DFT results

Ba3BPO7 (P6_3mc) (+1.5% uniaxial strain along [0001]) was studied in PET-OMAD-S (machine-learned potential), where its volume per atom equals 16.1 Å³/atom.
intermetallic YZn (Pm-3m) (on the lattice of LaZn) was studied in GGA-PBEsol (remark: doubtful), where its avg. Fermi velocity vF equals 3.179 10⁵ m/s.
HgZnS2 (P3m1) was studied in GGA-PBEsol, where its lattice parameter along the a axis equals 3.948 Å, its unit-cell parameter c equals 6.579 Å, its mass density equals 6.172 g/cm^3, its ⟨dNN⟩ equals 2.378 Å, its minimum first-shell coordination distance d_min of Hg equals 2.507 Å and its maximum first-shell bond length around mercury equals 2.518 Å.
ordered Cd0.5Zn0.5Te (Cm) (-1.5% biaxial strain in the (001) plane) was studied in r2SCAN meta-GGA, where its harmonic average of the effective mass of holes over crystal directions equals 0.270 m_e, its strain energy per atom equals 3.236 meV/atom and its mean biaxial stress (tension positive) equals -1.018 GPa.
Within PET-OMat-S (machine-learned potential), MnCu7Sb4 (Amm2) (+2% uniaxial strain along [001]) is found to have a volume per atom of 16.7 Å³/atom.
intermetallic TiMo3Co8 (P-4m2) was studied in GGA-PBEsol, where its lattice parameter along the a axis equals 4.636 Å, its unit-cell parameter c equals 6.547 Å, its mass density equals 9.525 g/cm^3 and its ⟨dNN⟩ equals 2.433 Å.
intermetallic YGa2 (P6/mmm) (-1.5% uniaxial strain along [0001]) was studied in r2SCAN meta-GGA, where its volume per atom equals 20.6 Å³/atom. As measured, unstrained YGa2 (P6/mmm) has a volume of 21.05 Å³/atom (diffraction).
A sheet of BiTeCl (-0.8% uniaxial strain along a shortest lattice vector) was studied in SevenNet-0 (machine-learned potential), where its lowest zone-centre optic mode frequency (negative when imaginary) equals 58.34 cm-1.
intermetallic Ni3AuInBi (P3m1) was studied in LDA (VWN), where its near-Fermi-level density of states (DOS, window half-width ≈ 0.2 eV) equals 0.426 states/eV per atom.
SnTiS4 (tin titanium sulfide) (P3m1) was studied in HSE06 hybrid DFT, where its calculated min. direct gap equals 1.409 eV.
Within GGA-PBE, In3Al2NP4 (R3m) (remark: doubtful: it includes the strain energy of another functional's geometry) is found to have an enthalpy of formation of -0.25 eV/atom.
Within revTPSS, FeCoPt (I4mm) (on the lattice of FeCoNi) is found to have a magnetization M of 1.48 Bohr magnetons per atom.
ordered Na0.5Li0.5Cl (P4/mmm) (-4.5% biaxial strain in the (001) plane) was studied in GW (G0W0 from PBE), where its calculated min. direct gap equals 8.464 eV.
Within rVV10, NbMoTe4 (niobium molybdenum telluride) (P-6m2) is found to have a near-Fermi-level density of states (DOS, window half-width ≈ 0.2 eV) of 0.550 states/eV per atom.
2H-CuInO2 (P63/mmc) was studied in GGA-PBEsol, where its transverse sound velocity vt of the polycrystalline aggregate equals 2.394 km s⁻¹ and its Debye temperature (elastic) equals 336.2 K.
Within PET-OMat-S (machine-learned potential), Al3AsSb2 (P3m1) is found to have an elastic tensor component C44 of 27.16 GPa, a Poisson's ratio from the Hill-averaged bulk and shear moduli of 0.258, a HV (empirical estimate) of 4.593 GPa, a longitudinal sound speed in the polycrystalline material of 4.858 km s⁻¹, a transverse sound velocity vt of the polycrystalline aggregate of 2.773 km s⁻¹ and a Debye temperature (elastic) of 302.4 K.
MgZnO2 (P3m1) was studied in r2SCAN meta-GGA (remark: doubtful: it includes the strain energy of another functional's geometry), where its enthalpy of formation equals -2.29 eV/atom.
Within r2SCAN+D3(BJ)-ATM, LiNbS3 (lithium niobium sulfide) (R3c) (-4.5% biaxial strain in the (0001) plane, other dimensions held) is found to have a calculated Eg of 0.73 eV.
CsNaPb2Br6 (cesium sodium lead bromide) (P4/mmm) (at 1 GPa) was studied in PBEsol+D3(BJ), where its calculated Eg equals 1.29 eV.
ordered Zr0.5Ti0.5Se2 (I-4m2) (+1.5% biaxial strain in the (001) plane) was studied in GFN1-xTB (tight binding), where its volume per atom equals 23.7 Å³/atom. When unstrained Zr0.5Ti0.5Se2 (P2/m) is measured, the volume is 23.13 Å³/atom (diffraction).
Within SevenNet-l3i5 (machine-learned potential), RuSTe (Cm) (remark: without LO-TO splitting) is found to have a highest-frequency Γ mode without LO–TO splitting of 346 cm-1.
ScGe2BiSe5 (P3m1) (-1% biaxial strain in the (0001) plane) was studied in rev-vdW-DF2, where its lattice parameter along the a axis equals 3.866 Å, its unit-cell parameter c equals 17.29 Å, its mass density equals 5.891 g/cm^3, its ⟨dNN⟩ equals 2.687 Å, its minimum first-shell coordination distance d_min of Bi equals 2.832 Å and its maximum first-shell bond length around bismuth equals 3.156 Å.
SrPSe3 (P21/c) (+1.5% biaxial strain in the (001) plane) was studied in GGA-PBE, where its volume per atom equals 28.2 Å³/atom. As measured, unstrained SrPSe3 (P21/c) has a volume of 26.68 Å³/atom (diffraction).
Hg2AsBr (R-3m) was studied in MACE-MPA-0 (machine-learned potential), where its elastic tensor component C11 equals 54.61 GPa, its elastic tensor component C12 equals 42.42 GPa, its elastic tensor component C13 equals 33.71 GPa, its elastic tensor component C33 equals 51.60 GPa and its elastic tensor component C44 equals 4.77 GPa.
Zr2CSi (Pmm2) was studied in GGA-PBE, where its mass density equals 5.521 g/cm^3, its ⟨dNN⟩ equals 2.446 Å, its lattice parameter along the a axis equals 3.057 Å, its unit-cell parameter b equals 3.222 Å, its unit-cell parameter c equals 6.796 Å and its Zr-site bond distance averaged over the first neighbor shell equals 2.372 Å.
NbMo3N4 (niobium molybdenum nitride) (P2/m) was studied in PET-MAD-S 1.6 (machine-learned potential), where its enthalpy of formation equals -0.69 eV/atom.
tungsten triselenide (P4/ncc) was studied in HSE06@PBE, where its calculated min. direct gap equals 0.816 eV.
Within r2SCAN meta-GGA, AlB2-type tantalum diboride (P6/mmm) (remark: without LO-TO splitting) is found to have a highest-frequency Γ mode without LO–TO splitting of 808 cm-1.
2H-SiC (P63mc) (at 10 GPa) was studied in GGA-PBEsol, where its enthalpy difference with respect to the zincblende (ZB) structure equals 2.20 meV/atom.
Within GW (G0W0 from PBE), titanium orthosilicate (Cmmm) (+2% uniaxial strain along [001], other dimensions held) is found to have a calculated min. direct gap of 2.654 eV.
ordered Hf0.5Zr0.5O2 (P-4m2) (-2.25% biaxial strain in the (001) plane, other dimensions held) was studied in GGA-PBE, where its strain energy per atom equals 22.44 meV/atom and its mean biaxial stress (tension positive) equals -14.22 GPa.
Within HSE06@PBE, Ba2BiTaO6 (C2/m) is found to have a calculated Eg of 3.72 eV. Experimentally, Ba2BiTaO6 (R-3) has a band gap of 3.2 eV (film, 40 nm, optical absorption).